Calculated properties

formula; symmetry; system; experiment; method; remark; calculated bandgap [eV]
MgCdSe2; P3m1; (11-20) surface, 8.6 Å film; -; HSEsol; -; 2.9
Pt₃SSe₅; P31m, #157; 2D form, 2 layers thick; -; PBE+D3(BJ); -; 0.3
zinc-blende BP; F4̄3m, #216; (110)-oriented surface, 20.8 Å thick; bulk BP (zinc blende, F-43m): band gap 2.0 eV; rev-vdW-DF2; -; 0.4
TaCrC₂; P6̄m2, #187; (112̄0)-oriented surface, 3.6 Å thick; -; PBE; doubtful; 0.0
MgZnSi₂O₆; R3, #146; -; -; PBE; -; 4.3
ZnInGaTe₄; I4̄, #82; -; -; PBE; -; 0.9
LiAlS₂; R3m, #160; (112̄0)-oriented surface, 11.3 Å thick; -; r²SCAN; -; 2.7
Na₂SiO₃; Cmc2₁, #36; -; -; PBEsol; -; 3.8
Na₂CdSnTe₄; I4̄2m, #121; (100)-oriented surface, 8.2 Å thick; -; HSE06@PBE; -; 1.7
TaMoSeS₃; -; 2D form; -; r²SCAN+rVV10; -; 0.0
α-SnSe; Pnma, #62; 2D form, 4 layers thick; SnSe (alpha phase monolayer, staggered black-phosphorus type, Pnma): band gap 2.12 eV (monolayer, film, 4.2 K, scanning tunneling spectroscopy); HSE06@PBE; doubtful: the step to a band edge, which was taken from another method's bands, may not hold here; 1.2
CaCdF₄; C2/m, #12; (100)-oriented surface, 6.2 Å thick; -; HSE06@PBE; -; 6.5
SrH2; Fm-3m; (111) surface, 10.2 Å film; -; PBE; -; 1.7
SrI₂; Pnma, #62; (001)-oriented surface, 4.3 Å thick; -; PBE0@PBE; -; 5.2
MnSe; P6₃/mmc, #194; -; MnSe (NaCl type, Fm-3m): band gap 2.5 eV; LDA; not the ground state; 0.0
1T-CrTe₂; P3̄m1, #164; -; -; PBEsol; -; 0.0